{"compound": "Lu", "space_group": "P63/mmc", "method": "PET-OMAD-S (machine-learned potential)", "remark": "without LO-TO splitting", "highest zone-center phonon frequency [cm-1]": 112}
{"compound": "hexagonal HfB₂", "system": "5 GPa", "method": "DFT-PBEsol", "change in volume [%]": -1.832}
{"compound": "cubic AlIn₃", "space_group": "Pm-3m, cubic", "method": "DFT-PBEsol", "density of states within about 0.4 eV of the Fermi level [states/eV per atom]": 0.467, "shear modulus (Hill average) [GPa]": 5.92, "Young's modulus (Hill average) [GPa]": 17.08, "highest zone-centre vibration of the computed cell [cm⁻¹]": 147.2, "Poisson's ratio (Hill average)": 0.442, "longitudinal speed of sound in a polycrystal [km/s]": 2.942}
{"compound": "tetragonal RuCuAl", "space_group": "I4mm, tetragonal", "method": "DFT (r2SCAN)", "resistivity times mean free path, ρλ (in the basal plane) [10⁻¹⁶ Ω m²]": 6.389, "resistivity times mean free path, ρλ (along c) [10⁻¹⁶ Ω m²]": 12.70}
{"compound": "rhombohedral NbV₂B₆", "space_group": "R-3m, rhombohedral", "method": "DFT-PBEsol", "calculated band gap [eV]": 0.00}
{"compound": "chalcopyrite LiInTe2", "space_group": "I-42d", "method": "PET-OMAD-S (machine-learned potential)", "bulk modulus [GPa]": 27}
{"compound": "cubic NaI", "space_group": "Fm-3m, cubic", "method": "DFT (LDA)", "mean electron effective mass [m_e]": 0.25}
{"compound": "trigonal SrZn₂Sb₂", "space_group": "P-3m1, trigonal", "system": "keeping the CaZn₂Sb₂ lattice", "method": "revTPSS", "remark": "doubtful", "density of states within about 0.2 eV of the Fermi level [states/eV per atom]": 0.042}
{"compound": "rock salt KBr", "space_group": "Fm-3m, cubic", "method": "DFT-PBEsol", "shear modulus (Hill average) [GPa]": 8.14, "Young's modulus (Hill average) [GPa]": 20.79, "elastic constant C11 [GPa]": 36.86, "elastic constant C12 [GPa]": 4.84, "elastic constant C44 [GPa]": 4.99, "Poisson's ratio (Hill average)": 0.277, "observed": "shear modulus 8 GPa (polycrystal, 97% dense), Young's modulus 26.9 GPa (cubic, single crystal), C11 40.9 GPa (3 K, ultrasonic pulse-echo overlap), C12 5.8 GPa (NaCl type, single crystal, 298 K, adiabatic), C44 5.13 GPa (single crystal, 300 K), Poisson's ratio 0.3 (rocksalt)"}
{"compound": "zinc blende AlAs", "space_group": "F-43m, cubic", "system": "8 GPa", "method": "GFN1-xTB (tight binding)", "volume [Å³/atom]": 19.8, "observed": "AlAs (F-43m) at ambient pressure: volume 22.67 Å³/atom (diffraction)"}
{"compound": "tetragonal KMgSb", "space_group": "P4/nmm, tetragonal", "method": "DFT (LDA)", "volume [Å³/atom]": 29.4, "observed": "volume 31.65 Å³/atom (diffraction)"}
{"compound": "trigonal BeZnS₂", "space_group": "P3m1, trigonal", "method": "DFT-PBE", "formation energy [eV/atom]": -0.89}
{"compound": "CsCl-type CsBr", "method": "DFT-PBE", "calculated band gap [eV]": 4.27, "observed": "band gap 7.3 eV (CsCl type, mostly low-temperature values)"}
{"compound": "PbF2", "space_group": "Fm-3m", "method": "r²SCAN+rVV10", "volume [Å³/atom]": 17.1, "observed": "volume 17.46 Å³/atom (diffraction)"}
{"compound": "rock salt MgS", "method": "GW (G0W0@PBE)", "calculated smallest direct gap [eV]": 5.244}
{"compound": "tetragonal Al₂PSb", "space_group": "P-4m2, tetragonal", "system": "4 GPa", "method": "DFT-PBEsol", "hole mass (harmonic mean over directions) [m_e]": 0.251}